Simulation summary

rubidium magnesium hydride (Rb3MgH5) [P4/mmm] was studied in DFT (r2SCAN), where its density equals 2.71 g/cm³, its energy above competing phases equals 1 meV/atom and its cohesive energy equals 2.05 eV/atom.
TlInAs4P10 [Pnma] was studied in DFT (r2SCAN), where its density equals 4.04 g/cm³ and its cohesive energy equals 3.17 eV/atom.
Within r2SCAN+rVV10, AgTaO(SeO3)2 [Cmcm] is found to have a density of 6.15 g/cm³, an energy above competing phases of -10 meV/atom and a cohesive energy of 4.85 eV/atom.
The (0001) surface of sodium yttrium carbide (NaY3C) [P-3m1] was studied in r2SCAN+rVV10, where its surface energy equals 0.47 J/m2.
Within VASP (PBEsol with hybrid band edges), GaSb, doped with 10^17.4 cm⁻³ Cd, grown at 400 °C with anion share 0.5 is found to have a log10 of the holes per cm³ of 17.53, a log10 of the compensating charge per cm³ of 12.12 and a supersaturation of -0.449 eV.
An interstitial H atom in intermetallic ErGa2Al2 [I4/mmm] was studied in DFT (r2SCAN) (remark: 4f moments left out), where its binding energy of one added H atom equals -0.47 eV, its volume that one added H atom takes up equals 2.7 Å³ and its change of the cell's net moment with one H atom added equals 0.00 μB.
Within hybrid DFT (HSE06), Ba3GeO5 [P4/ncc] is found to have a calculated least direct gap of 4.68 eV.
The (111) surface of sodium platinum phosphide (NaPt3P) [P4/nmm] was studied in DFT (r2SCAN), where its surface energy equals 1.27 J/m2.
Within DFT (r2SCAN), CaY2Cu3Si3 [P3m1] is found to have a calculated band gap of 0.00 eV.
Within r2SCAN+U+rVV10, CrOF [Pmmn] is found to have a density of 4.50 g/cm³ and an energy above competing phases of 42 meV/atom.
ThZnAsN [P63mc] was studied in HSE06+D3, where its formation energy equals -1.23 eV/atom.
Within DFT (r2SCAN), LuPt2Si2 [C2/m] is found to have a volume of 17.0 Å³/atom. When LuPt2Si2 (I4/mmm) is measured, the volume is 16.67 Å³/atom (diffraction).
Within DFT (r2SCAN), the (103) surface of calcium silicide (Ca5Si3) [I4/mcm] is found to have a surface energy of 0.92 J/m2.
3C-SiC:Al ([Al] = 10^19.2 cm⁻³, growth temperature 1600 °C, anion share 1) was studied in HSE06 defect energies with charge correction, where its acceptor level equals 0.0999 eV.
fourfold vacancy beside Sn and Sc in Y2O3 at Δμ(O) = −3 eV was studied in hybrid DFT (HSE06), where its depth of the first electron equals 3.08 eV and its optical depth of the first electron equals 4.63 eV.
ZrGeTe [P4/nmm] was studied in DFT (r2SCAN), where its energy above competing phases equals -49 meV/atom and its states at Fermi level equals 0.22 per eV per atom.